DFT results

| Formula | Symmetry | System | Theory | Remark | Result | experiment |
|---|---|---|---|---|---|---|
| Hf-alloyed RP Sr4Ti3O10 (1 Ti → Hf per 2 f.u.) | - | sp. gr. C2/m, zero external stress, indexed on the ideal Ruddlesden-Popper cell, b ≥ a | DFT (LDA) | not checked against measurements | unit cell parameter a 3.868 angstrom; unit-cell dimension b 3.868 angstrom; lattice parameter c 28.063 angstrom; V_cell/Z 209.91 Å^3; mean angle subtended at a shared anion by adjacent octahedral cations 172.3 deg | - |
| (110) SrO/BaO superlattice in the rock-salt structure | - | 2 and 1 cation planes in turn, stress-free, space group Immm, pseudocubic axes a ≤ b | r²SCAN+rVV10 | not checked against measurements | unit cell parameter a 5.270 angstrom; unit-cell dimension b 5.270 angstrom; lattice parameter c 5.282 angstrom; V_cell/Z 36.68 Å^3; maximum deviation of the cell angles from 90° 0.5 deg | - |
| Al0.67Sc0.33N in the flat-layer P6_3/mmc-type hexagonal structure (planarity imposed), cation sites 6.25% occupied by Ge and 2.08% vacant for charge neutrality | - | σ = 0, single SQS configuration, Al28Sc16Ge3N48 | DFT-r2SCAN | not checked against measurements | a lattice parameter 3.441 angstrom; lattice constant c 4.304 angstrom | - |
| wurtzite Al0.67Sc0.33N with charge-compensating vacancies on 2.08% of cation sites and 2.08% of N sites | - | σ = 0, single SQS configuration, Al31Sc16N47 | DFT (LDA) | - | a lattice parameter 3.264 angstrom; lattice constant c 4.873 angstrom | - |
| Mo2CoB2 | Immm, #71 | - | RPBE | - | unit-cell parameter a 3.1827 angstrom; unit cell dimension b 4.5847 angstrom; lattice parameter c 7.1455 angstrom | a = 3.166, b = 4.568, c = 7.091 Å (powder XRD, on the paper's own axes) |
| wurtzite AlN co-doped with Mg (8.33% of cation sites) and Ge (8.33% of cation sites) | - | σ = 0, single SQS configuration, Al40Mg4Ge4N48 | r²SCAN+rVV10 | not checked against measurements | a lattice parameter 3.125 angstrom; lattice constant c 5.010 angstrom | - |
| rock salt GaN with Ca on 16.7% of the cation sites and Zr on 16.7% of the cation sites | - | stress-free, one quasi-random Ga32Ca8Zr8N48 cell | DFT (LDA) | not checked against measurements | a lattice parameter 4.450 angstrom | - |
| HfAg | P4/nmm | - | DFT-r2SCAN | - | unit-cell parameter a 3.424 angstrom; lattice parameter c 6.592 angstrom | - |
| Zr-alloyed SrTiO3 perovskite with 1 Zr on the Ti sublattice per 4 formula units | - | P1 phase in a (001) film epitaxially constrained to the SrMoO3 lattice, referred to pseudocubic axes a ≤ b | DFT (LDA) | not checked against measurements; for one orientation of the dopants | unit cell parameter a 3.919 angstrom; unit-cell dimension b 3.919 angstrom; lattice parameter c 3.922 angstrom; V_cell/Z 60.23 Å^3; mean angle subtended at a shared anion by adjacent octahedral cations 165.0 deg; maximum deviation of the cell angles from 90° 0.2 deg | - |
| oxygen-deficient Nd-doped rutile TiO2 (2 Ti-site Nd and 1 O vacancy in 8 f.u.) | - | most stable configuration found, cell and ions fully relaxed, P1 symmetry, ideal rutile axes (a ≤ b) | DFT (LDA) | not checked against measurements; the rutile cell is partly reconstructed | unit cell parameter a 5.004 angstrom; unit-cell dimension b 5.023 angstrom; lattice parameter c 3.008 angstrom; V_cell/Z 36.80 Å^3; maximum deviation of the cell angles from 90° 12.5 deg | - |
| polar orthorhombic HfO2 with Ce substituting for 12.5% of the cations | - | (001) epitaxial film, 0% biaxial strain, alloy modeled by one Hf28Ce4O64 SQS | DFT-PBEsol | not checked against measurements | a lattice parameter 5.266 angstrom; cell length b 5.071 angstrom; lattice constant c 5.103 angstrom | - |
| oxygen-deficient Y-doped rutile TiO2 (2 Ti-site Y and 1 O vacancy in 8 f.u.) | - | lowest-energy configuration found, (110) film under -2% biaxial strain, space group P1, ideal rutile axes with a ≤ b | r²SCAN+rVV10 | not checked against measurements; for one orientation of the dopants | unit cell parameter a 4.759 angstrom; unit-cell dimension b 4.769 angstrom; lattice parameter c 3.080 angstrom; V_cell/Z 34.56 Å^3; maximum deviation of the cell angles from 90° 8.5 deg | - |
| polar orthorhombic (Pca21) Hf0.5Zr0.5O2 | - | (111) film at 0% biaxial strain, one quasi-random Hf16Zr16O64 cell | DFT (LDA) | not checked against measurements | a lattice parameter 5.197 angstrom; cell length b 4.998 angstrom; lattice constant c 5.014 angstrom | - |
| polar o-phase of Hf0.5Zr0.5O2 (space group Pca2_1) doped with V at 12.5% of cation sites and charge-balanced by vacancies on 3.12% of cation sites | - | σ = 0, single SQS configuration, Zr14Hf13V4O64 | DFT (LDA) | not checked against measurements | a lattice parameter 5.221 angstrom; cell length b 4.941 angstrom; lattice constant c 5.005 angstrom | - |
| perovskite SrTiO3 with 3 Ba for Sr in 4 formula units | - | lowest arrangement found, (001) film clamped to the lattice of SrVO3, space group P4mm, pseudocubic axes a ≤ b | r²SCAN+rVV10 | not checked against measurements; functionals give different forms of the perovskite cell; for one orientation of the dopants | unit cell parameter a 3.818 angstrom; unit-cell dimension b 3.818 angstrom; lattice parameter c 4.273 angstrom; V_cell/Z 62.30 Å^3; mean angle subtended at a shared anion by adjacent octahedral cations 169.8 deg | - |
| rs-GaN with 4.17 cation% Mg and 4.17 cation% Zr | - | σ = 0, single SQS configuration, Ga44Mg2Zr2N48 | r²SCAN+rVV10 | not checked against measurements | a lattice parameter 4.237 angstrom | - |
| Ni5Ga3Sn2 | Cmcm, #63 | b > c > a | DFT-r2SCAN | - | unit-cell parameter a 4.077 angstrom; unit cell dimension b 12.180 angstrom; lattice parameter c 11.355 angstrom | - |
| zinc blende Zn0.67Mg0.33O with Ti on 2.08% of the cation sites and compensating vacancies on 2.08% of the cation sites | - | stress-free, one quasi-random Zn30Mg16TiO48 cell | r²SCAN+rVV10 | not checked against measurements | a lattice parameter 4.547 angstrom | - |
| wurtzite Zn0.67Mg0.33O:La with 8.33% cation-site substitution and 4.17% of cation sites vacant for charge compensation | - | σ = 0, single SQS configuration, Zn26Mg16La4O48 | DFT-PBEsol | not checked against measurements | a lattice parameter 3.282 angstrom; lattice constant c 5.230 angstrom | - |
| polar o-phase of HfO2 (Pca2₁) | - | at the equilibrium lattice parameters | r²SCAN+rVV10 | - | a lattice parameter 5.231 angstrom; cell length b 5.019 angstrom; lattice constant c 5.043 angstrom | - |
| V | Im-3m | - | DFT-r2SCAN | run without spin, though r2SCAN would give the crystal moments | unit-cell parameter a 2.986 angstrom | a = 3.039 Å (293 K) |
| planar-constrained hexagonal h-ZnO with 4.17% of the cations replaced by Cd | - | σ = 0, single SQS configuration, Zn46Cd2O48 | r²SCAN+rVV10 | not checked against measurements | a lattice parameter 3.429 angstrom; lattice constant c 4.464 angstrom | - |
| Zr-alloyed SrTiO3 perovskite with 6 Zr on the Ti sublattice per 8 formula units | - | one special quasirandom structure, stress-free, space group P21, pseudo-cubic axes ordered a ≤ b ≤ c | DFT-PBEsol | not checked against measurements | unit cell parameter a 4.038 angstrom; unit-cell dimension b 4.042 angstrom; lattice parameter c 4.055 angstrom; V_cell/Z 66.19 Å^3; mean angle subtended at a shared anion by adjacent octahedral cations 158.1 deg; maximum deviation of the cell angles from 90° 0.2 deg | - |
| Ba5Sn3 | I4/mcm, #140 | - | DFT-r2SCAN | - | unit-cell parameter a 9.063 angstrom; lattice parameter c 17.194 angstrom | a = 9.02, c = 16.78 Å (diffraction) |